Simulation summary

## TiNb3CN3 (space group P3m1), +1.6% biaxial strain in the (0001) plane
PBEsol results
cell volume per atom: 10.6 Å3/atom

## Fe2Rh3Pt2 (space group C2/m, #12), in the Ir2Rh3Pt2 lattice
r2SCAN+rVV10 results
calculated electronic band gap: 0.00 eV

## MnP-type MoAs (space group Pnma, #62)
r2SCAN results
reflectance at 589 nm: 45.95 %
n at 589 nm: 3.253
n at 193 nm: 2.081
k at 193 nm: 2.702

## C18H14N2S4 (space group P21/c), -1% biaxial strain in the (100) plane
PET-OMAD-S+D3(BJ) (machine-learned potential) results
cell volume per atom: 10.4 Å3/atom
experimental value: unstrained C18H14N2S4 (P21/c): volume 11.28 Å³/atom (295 K, diffraction)

## Zn2SSe (space group Cm, #8)
r2SCAN results
unit-cell edge length a: 20.31 Å
lattice constant b: 3.908 Å
c: 6.771 Å
ρ_calc: 4.757 g/cc
average nearest-neighbour interatomic distance: 2.362 Å

## Y3Pd2Ga7 (space group R-3m)
MACE-MPA-0 (machine-learned potential) results
elastic stiffness coefficient c44: 38.53 GPa
ν_VRH: 0.278
longitudinal wave speed cL in a polycrystal: 4.333 km s⁻¹
shear sound speed (polycrystalline): 2.404 km s⁻¹
Debye temperature from elastic constants: 300.6 K

## TaRh (space group Pnma, #62)
HSE06 results
heat of formation: -0.57 eV atom⁻¹

## SrPtPb (space group P2_13, #198)
HSE06 results
calculated electronic band gap: 0.00 eV

## 4H-Ag
SCAN results
average DOS within approximately ±0.2 eV of the Fermi level: 0.262 states/eV per atom
average band velocity magnitude at EF: 14.35 10⁵ m/s

## Sc3AuIn2 (space group P4/mmm, #123)
TPSS results
average DOS within approximately ±0.2 eV of the Fermi level: 0.914 states/eV per atom

## Pt2In (space group P63/mmc)
PBEsol results
cell volume per atom: 16.6 Å3/atom

## MgHg4S3Te2 (space group R3m, #160)
PET-OMat-S (machine-learned potential) results
remark: without LO-TO splitting
highest phonon wavenumber at q = 0 (without LO–TO splitting): 265 cm⁻¹

## VWMo2Se8 (space group Imm2)
r2SCAN+D3(BJ) results
average DOS within approximately ±0.4 eV of the Fermi level: 0.271 states/eV per atom

## Zr2W3Cr (space group R-3m, #166)
HSE06 results
calculated electronic band gap: 0.00 eV

## Ta2WMo6 (space group C2/m, #12), ε_[001] = +1%, uniaxial
r2SCAN results
unit-cell edge length a: 13.11 Å
lattice constant b: 4.478 Å
c: 5.333 Å
ρ_calc: 12.79 g/cc
average nearest-neighbour interatomic distance: 2.733 Å
minimum first-shell distance around Mo: 2.731 Å

## Sc5PdGe4 (space group P4/mmm, #123)
PBEsol results
average DOS within approximately ±0.2 eV of the Fermi level: 0.784 states/eV per atom

## ScZn3AlO6 (space group R3m, #160)
r2SCAN results
cell volume per atom: 11.2 Å3/atom

## D019 Ni3In, ferromagnetic configuration
OFR2 results
net magnetic moment μ: 0.16 Bohr magnetons per atom

## ZrTi2Pt3Si3 (space group P3m1, #156), +2% (0001) biaxial strain, out-of-plane dimension fixed
M08-SO results
calculated minimum direct band gap: 4.164 eV

## HfSi5N8 (space group I-4, #82), ε_biax = +3% in the (001) plane
GW (G₀W₀@HSE06) results
calculated electronic band gap: 5.00 eV

## Sc2Ni2Zn (space group Immm, #71), 6 GPa
r2SCAN results
longest Ni bond length in the first coordination shell: 2.762 Å
relative change in volume ΔV/V0: -4.657 %

## CoCu3Al4 (space group P4/mmm)
PBEsol results
net magnetic moment μ: 0.03 Bohr magnetons per atom

## Rh8Cu (space group I4/mmm, #139), 8 GPa
LDA results
average DOS within approximately ±0.2 eV of the Fermi level: 1.623 states/eV per atom

## LaRe2B2 (space group I4/mmm)
LDA results
heat of formation: -0.13 eV atom⁻¹